[SCAN] ordered Sn0.5Ge0.5 (P-3m1, #164), neutral Sn vacancy (next to 4 Ge), Ge-rich case, periodic cell with 32 atoms (remark: doubtful: it includes the strain energy of another functional's geometry): ΔE_f = 2.71 eV
[PBEsol] spinel CdCr2Se4, neutral Cd antisite on the Cr site, 28-atom supercell: average outward displacement of the defect's nearest neighbors = 0.203 Å, maximum atomic displacement in the host lattice = 0.264 Å
[r2SCAN] FeSi-type AuBe, (001)-oriented surface, 4.7 Å thick layer (remark: doubtful): D(E) averaged from about 0.2 eV below to about 0.2 eV above E_F = 0.359 states/eV per atom
[PBE+D3] AgP2 (P21/c), (001) surface, 10.7 Å film: surface formation energy = 1.31 J m-2
[MS2] Pb2GeSi3C3Sn3 (Cm, #8) (remark: doubtful: it includes the strain energy of another functional's geometry): ΔE_f = 0.61 eV atom⁻¹
[rev-vdW-DF2] α-Bi2SeO5 (Aem2, #39), Hf substitutional on Bi (3-fold site), site fraction 1/8: unit cell dimension a = 11.01 Å, lattice parameter b = 16.34 Å, unit-cell parameter c = 5.527 Å, mean dopant-site bond length (CN = 3) = 2.075 Å, ΔV_atom/V_atom = -3.347 %
[PBE] VCrBr3Cl3, sheet: net magnetic moment μ = 0.62 μB per atom
[PBE] Sb2STe2 (C2/m, #12): minimum optical phonon frequency ω_min at the Γ point (imaginary modes negative) = -51.30 1/cm
[PBE] Heusler Co2FeSi, (110)-oriented surface, 4.0 Å thick layer: surface formation energy = 1.97 J m-2
[PET-MAD-S 1.6 (machine-learned potential)] LiCu2Sn (P6_3/mmc, #194): mean atomic volume = 15.0 Å3/atom
[LDA] MoRuSi (F-43m, #216): D(E) averaged from about 0.2 eV below to about 0.2 eV above E_F = 0.181 states/eV per atom, average Fermi velocity = 3.574 10⁵ m/s
[PBE] Ge5Si (I-4m2, #119), (100)-oriented surface, 4.0 Å thick hydrogen-passivated film: surface energy referenced to the bulk and molecular H2 = 0.293 J m-2
[PBE+D3(BJ)] ScCl3 (R-3, #148), (0001) biaxial strain, ε_∥ = +1.5%: computed largest gap near E_F = 3.678 eV, computed E_LUMO − E_HOMO = 3.678 eV
[PBE] HfGeTe4 (Cmc2_1, #36), (110)-oriented surface, 11.5 Å thick layer: VBM depth below vacuum = 4.76 eV
[PET-OMat-S (machine-learned potential)] ordered Al0.5Ga0.5N, sheet (remark: doubtful: the cell and its end members may not have kept one structure): E_mix (reference: AlN and GaN sheets of the same type) = 6.390 meV/atom
[PBEsol] β-LiGaO2, (100)-oriented surface, 8.1 Å thick layer: computed electronic band gap = 2.01 eV; vs measured: bulk LiGaO2 (Pna21): band gap = 5.6 eV (powder, optical band gap)
[r2SCAN] Mo (Im-3m, #229): D(E) averaged from about 0.4 eV below to about 0.4 eV above E_F = 0.591 states/eV per atom
[PBEsol] PdS2, neutral Pd vacancy in a sheet, 24-atom cell, S-rich: ΔE_f = 1.59 eV
[MACE-MPA-0 (machine-learned potential)] PbSn4Se5 (I4/mmm, #139): C44 = 10.09 GPa, Voigt-Reuss-Hill Poisson ratio ν_VRH = 0.314, longitudinal sound velocity v_l (polycrystalline) = 3.389 km/s, S-wave velocity of the polycrystalline material = 1.764 km/s, Debye temperature Θ_D from the average sound velocity = 193.2 K
[PBEsol] Fe2PtNi3 (P4/mmm, #123), (110)-oriented surface, 7.3 Å thick layer: net magnetic moment μ = 1.30 μB per atom
[PBE] RuCoSi2 (P2_1, #4): mean atomic volume = 12.2 Å3/atom
[PBE+D3(BJ)] InGa3Se4 (P3m1), Ge substituting for Ga (site 2 of 3), 1 in 12: unit cell dimension a = 3.853 Å, unit-cell parameter c = 16.20 Å, mean dopant-site bond length (CN = 4) = 2.547 Å, ΔV_atom/V_atom = 0.507 %
[PBEsol] anatase TiO2 (I4_1/amd, #141), (110)-oriented surface, 5.3 Å thick layer: computed electronic band gap = 2.85 eV; vs measured: bulk TiO2 (anatase, I41/amd): band gap = 3.21 eV (powder, UV-vis diffuse reflectance)
[PBE+D4] LiAg3 (I4/mmm), (100) surface, 3.9 Å film (remark: doubtful): D(E) averaged from about 0.2 eV below to about 0.2 eV above E_F = 0.194 states/eV per atom